When AgMo in Cmmm (+1% uniaxial strain along [001]) is calculated with DFT (PBE), the lattice constant a is 3.328 Å, the unit cell dimension b is 4.151 Å, the c is 4.790 Å, the calculated density is 10.23 g/cc, the mean distance to the closest neighbouring atom is 2.660 Å and the shortest Mo nearest-neighbour distance is 2.660 Å. When TaTiSi4 in F222 is calculated with vdW-DF-C09, the density of electronic states g(E) within roughly 0.2 eV on either side of the Fermi level is 0.262 states/eV per atom. We ran PW91 on NiAg2Ge in P3m1 (at 5 GPa) and found that its calculated band-gap energy is 0.00 eV. We ran MACE-MPA-0 (machine-learned potential) on TaZrC2 in R-3m (+1% uniaxial strain along [0001]) and found that its atomic volume is 12.1 Å³/atom. When Mo2WN3 in P63/mmc is calculated with PW91 (remark: doubtful: it includes the strain energy of another functional's geometry), the ΔE_f is -0.37 eV per atom. When WSi2O6 in C222 is calculated with hybrid DFT (HSE06), the calculated direct gap E_g,dir is 2.298 eV. We ran MACE-MPA-0 (machine-learned potential) on Cd7S2Se5 in R-3m and found that its ΔE_f is -0.49 eV per atom. We ran PBE+D3(BJ) on GaIn2Te4 in P3m1 and found that its ΔE_f is -0.20 eV per atom. We ran DFT (PBEsol) on a two-dimensional crystal of arsenic(III) selenide (+0.8% uniaxial strain along a shortest lattice vector) and found that its lattice constant a is 4.183 Å, its unit cell dimension b is 11.98 Å, its mean distance to the closest neighbouring atom is 2.395 Å, its z_max − z_min of the atomic positions is 2.924 Å, its shortest As nearest-neighbour distance is 2.380 Å and its maximum first-shell As–neighbour separation r_max is 2.458 Å. We ran DFT (PBE) on SrPbTi2O6 in Pmm2 (remark: doubtful) and found that its orientationally averaged effective hole mass (harmonic average) is 1.451 mₑ. We ran MACE-MPA-0 (machine-learned potential) on BAlNAs in Pmc21 and found that its bulk elastic modulus is 94 GPa. We ran DFT (PBE) on CrHf3C2N2 in P4mm and found that its net magnetization is 0.35 Bohr magnetons per atom. We ran PET-OMAD-S (machine-learned potential) on YGa2AlN4 in Pm (+0.8% biaxial strain in the (001) plane) and found that its atomic volume is 12.7 Å³/atom. We ran rev-vdW-DF2 on boron monoarsenide in P63/mmc (-0.5% biaxial strain in the (0001) plane) and found that its atomic volume is 18.0 Å³/atom. As measured, unstrained BAs (F-43m) has a volume of 13.63 Å³/atom (diffraction). When Sr2TiRuO6 in I4/m (-0.8% biaxial strain in the (001) plane) is calculated with AM05, the net magnetization is 0.19 Bohr magnetons per atom. When Au2Sc in I4/mmm is calculated with DFT (PBEsol), the atomic volume is 17.8 Å³/atom.